KCaYF<sub>6</sub> [P-6]
functional: r²SCAN
hole mass (harmonic mean over directions): 5.871 m_e
shear modulus (Hill average): 40.57 GPa
Young's modulus (Hill average): 104.5 GPa
Poisson's ratio (Hill average): 0.287
longitudinal speed of sound in a polycrystal: 5.862 km/s

In5P2AsSb2 [I-4m2]
functional: DFT-LDA
volume: 28.7 Å³ per atom

CsAlSeS [Ama2]
functional: r²SCAN
lattice constant a: 5.950 Å
lattice constant b: 12.80 Å
lattice constant c: 7.673 Å
density: 3.080 g/cm³
mean distance to the nearest neighbour: 2.630 Å
shortest distance from Cs to its first shell of neighbours: 3.615 Å

Pt<sub>2</sub>Si<sub>3</sub>Ge [Pm]
functional: GGA-PBEsol
bulk modulus: 157 GPa

CdIn<sub>2</sub>SiO<sub>6</sub> [R3]
functional: B3LYP
theoretical smallest direct gap: 3.601 eV

NbS [P6<sub>3</sub>/mmc], started as wurtzite
functional: PET-OMat-S (machine-learned potential)
volume: 19.0 Å³ per atom
measured: volume = 15.42 Å³/atom (diffraction)

B19 TiPd, +1.2% biaxial strain in the (100) plane
functional: HSE12
remark: without LO-TO splitting
highest zone-center phonon: 235 cm⁻¹

AgAuS [P2<sub>1</sub>/m], +2% biaxial strain in the (100) plane
functional: r2SCAN+D3(BJ)
longest distance from Ag to its first shell of neighbours: 2.526 Å
strain normal to the (100) plane: -3.039 %

CuHfN<sub>2</sub> [P3m1]
functional: r²SCAN
remark: without LO-TO splitting
highest zone-center phonon: 655 cm⁻¹

Al<sub>5</sub>B<sub>2</sub>P<sub>2</sub>As<sub>5</sub> [R3m]
functional: PET-MAD-S 1.6 (machine-learned potential)
remark: without LO-TO splitting
highest zone-center phonon: 683 cm⁻¹

FeTiF6 [P-1], on the lattice of MnTiF6
functional: GGA-PBEsol
theoretical band gap: 0.00 eV

AlB2-type NbB<sub>2</sub>, +2.4% shear strain between [11-20] and [0001]
functional: r²SCAN
lowest optical phonon at the zone centre (negative if imaginary): 415.1 cm⁻¹